Simulation summary

Li$_{2}$NbPO$_{6}$ (R3), at the lattice parameters of Li$_{2}$NbAsO$_{6}$ by DFT-PBE → average nearest-neighbor distance 1.846 Å, average distance from the P site to its 6 nearest neighbors 1.760 Å
CrMoCSi (R3m) by SevenNet-l3i5 (machine-learned potential) → G$_{Hill}$ 45.41 GPa, modulus of elasticity (Hill average) 126.4 GPa, C$_{11}$ 233.2 GPa, C$_{12}$ 154.3 GPa, C$_{13}$ 170.3 GPa, C$_{33}$ 340.7 GPa
cubic cesium lead chloride by DFT-PBE → K$_{0}$ 22 GPa; vs observed: bulk modulus = 20.5 GPa (cubic perovskite, 323 K, adiabatic, from single-crystal constants, pulse ultrasonic elastic constants)
SrBiO2I (Cmcm) by PET-OMAD-S (machine-learned potential) → lowest zone-centre optic mode frequency (negative when imaginary) 52.27 cm^-1
TiMoC$_{2}$ (R$\bar{3}$m), 9 GPa by DFT-PBE → volume per atom 9.9 Å³/atom
In$_{2}$GaAsSb$_{2}$ (Imm2), +3.6% isotropic strain within the (010) plane by DFT-r2SCAN → lowest zone-centre optic mode frequency (negative when imaginary) 43.82 cm^-1
La$_{2}$ScAlO$_{6}$ (I4/m) by DFT-PBEsol → conduction-band effective mass 0.67 m_e
SnZnO$_{2}$ (Cm), 12 GPa by DFT-r2SCAN (remark: doubtful: this method may have relaxed the cell to another structure than the given one) → enthalpy relative to the R$\bar{3}$m phase -239.6 meV per atom
LaGdV2O6 (P4/mmm) by CHGNet 0.3.0 (machine-learned potential) (remark: not the ground state) → lowest zone-centre optic mode frequency (negative when imaginary) -156.5 cm^-1
ordered Zn$_{0.5}$Cd$_{0.5}$Te (P$\bar{4}$m2) by PBE+D3(BJ) → E$_{form}$ -0.34 eV/atom
GaAl$_{2}$PAs$_{2}$ (I$\bar{4}$m2) by PBE+D3(BJ) → hole effective mass m$_{h}$* harmonically averaged over directions 0.226 m_e, G$_{Hill}$ 42.85 GPa, modulus of elasticity (Hill average) 108.5 GPa, C$_{11}$ 143.8 GPa, C$_{12}$ 31.21 GPa
zinc-blende GaSb (F-43m), -4.5% biaxial strain in the (111) plane, other dimensions held by CHGNet 0.3.0+D3(BJ) (machine-learned potential) (remark: without LO-TO splitting) → highest phonon wavenumber at q = 0 (without LO–TO splitting) 173 cm^-1; vs observed: GaSb (F-43m): highest zone-centre phonon = 226 cm⁻¹ (by Raman scattering, on a bulk sample)
Ti$_{2}$MoN$_{3}$ (P$\bar{3}$m1), 5 GPa by DFT-PBEsol → lattice constant a 2.940 Å, cell length c 7.459 Å, mass density 6.950 g/cc, average nearest-neighbor distance 2.092 Å, minimum first-shell distance around N 2.075 Å, distance from N to its farthest first-shell neighbor 2.150 Å
ordered Mg$_{0.5}$Zn$_{0.5}$O (P$\bar{6}$m2), under uniaxial strain of -0.8% in the [0001] direction by revPBE+D3(BJ) → calculated E$_{g}$^dir 2.276 eV; vs observed: Mg0.5Zn0.5O (alloy, P63mc): band gap = 4.5 eV (film)
ordered Hf$_{0.5}$Ti$_{0.5}$Fe$_{2}$ (P$\bar{3}$m1) by DFT-PBE → volume per atom 13.5 Å³/atom
Pb2SnHgTe4 (P4/mmm) by DFT-PBEsol → volume per atom 31.3 Å³/atom
TiMo$_{2}$Se$_{6}$, sheet, at the lattice parameters of TiMo$_{2}$S$_{6}$ by DFT-PBEsol → vacuum work function 5.00 eV
RhO$_{2}$ (rhodium dioxide), sheet by PET-OMat-S (machine-learned potential) → lowest zone-centre optic mode frequency (negative when imaginary) 458.1 cm^-1
Ni2Zn2SbAs (P4mm) by DFT-PBEsol → volume per atom 14.6 Å³/atom
wurtzite ZnO (P63mc) by HSE06@PBE → calculated VBM–CBM gap 2.57 eV; vs observed: band gap = 3.3 eV (adamantine, 300 K)
PtSe$_{2}$ (platinum diselenide), sheet, in-plane uniaxial ε = +0.5%, ⊥ shortest lattice translation by GFN1-xTB (tight binding) → calculated E$_{g}$^dir 1.226 eV
Cd$_{2}$HgZn$_{3}$Te$_{6}$ (P3m1) by Stillinger-Weber (force field) → C$_{44}$ 15.74 GPa
MgZn$_{2}$O$_{3}$ (P3m1) by HSE06@PBE → calculated E$_{g}$^dir 2.872 eV; vs observed: MgZn2O3 (alloy, P63mc): band gap = 3.99 eV (film, optical transmission)
Ge$_{2}$Bi$_{2}$Te$_{5}$ (Cm), +1% isotropic strain within the (100) plane by PBE0@PBE (remark: doubtful: the step to a band edge, which was taken from another method's bands, may not hold here) → calculated VBM–CBM gap 1.24 eV
cubic ZrO2 (Fm-3m), at 1.5 GPa by rigid-ion Morse (force field) (remark: without LO-TO splitting) → highest phonon wavenumber at q = 0 (without LO–TO splitting) 719 cm^-1; vs observed: ZrO2 (monoclinic, P21/c) at ambient pressure: highest zone-centre phonon = 757 cm⁻¹ (highest Raman-active mode, Raman spectroscopy)
Si$_{3}$N$_{2}$P$_{2}$ (P2$_{1}$/m) by PET-OMat-S (machine-learned potential) → K$_{0}$ 99 GPa
ordered Ba$_{0.5}$Sr$_{0.5}$ZrO$_{3}$ (P4/mmm) by DFT-r2SCAN → G$_{Hill}$ 98.29 GPa, modulus of elasticity (Hill average) 246.0 GPa, C$_{11}$ 331.2 GPa, C$_{12}$ 83.05 GPa, C$_{13}$ 81.20 GPa
BiAsSe$_{2}$Te, sheet by DFT-PBE (remark: doubtful) → hole effective mass m$_{h}$* harmonically averaged over directions 0.734 m_e
Cd2GaTaAs4 (Pmm2) by DFT-PBEsol → calculated VBM–CBM gap 0.00 eV
ordered W$_{0.375}$Mo$_{0.625}$N (P$\bar{3}$m1), -1% isotropic strain within the (0001) plane by PET-OMAD-S (machine-learned potential) → volume per atom 9.8 Å³/atom
cubic BAs (F-43m) by DFT-HSE06 → calculated E$_{g}$^dir 4.170 eV; vs observed: smallest direct gap = 4.12 eV (298 K, ellipsometry)
ordered MoSe$_{0.5}$S$_{1.5}$, sheet by DFT (LDA) → lowest zone-centre optic mode frequency (negative when imaginary) 140.6 cm^-1